Formula, Symmetry, System, expt., Functional, Mean atomic volume [A^3/atom]
NbAlC2, P-6, -, -, PBE, 11.7
InAl3P4, P-43m, -0.5% isotropic strain within the (001) plane, -, SevenNet-l3i5 (machine-learned potential), 22.0
δ′-NbN, P6_3/mmc, atoms initially in the NiAs-type arrangement, volume 10.55 Å³/atom (diffraction), r²SCAN, 10.8
ZrFeO3, R3c, -, -, SevenNet-0 (machine-learned potential), 12.3
Ag6MgCl8, Fm-3m, -, -, PET-OMat-S (machine-learned potential), 23.2
Al3Ag, Cmmm, uniaxial strain ε = +1.6% along [010], -, PBE, 17.0
TaScLi2, Pmm2, uniaxial strain ε = +1.5% along [100], -, PET-MAD-S 1.6 (machine-learned potential), 19.0
Nb2AsP, Imm2, +1% biaxial strain in the (100) plane, -, MACE-MPA-0 (machine-learned potential), 16.7
rutile GeO2, -, external pressure of 4.5 GPa, GeO2 (P42/mnm) at ambient pressure: volume 9.26 Å³/atom (diffraction), RPBE+U, 9.7
SnPbSc2O6, Pmn2_1, -, -, PBE, 12.9
Pd2Pt2GeSi3, Pm, external pressure of 15 GPa, -, PET-OMat-S (machine-learned potential), 14.4
Al2CdO4, R3m, -, -, PBEsol, 10.9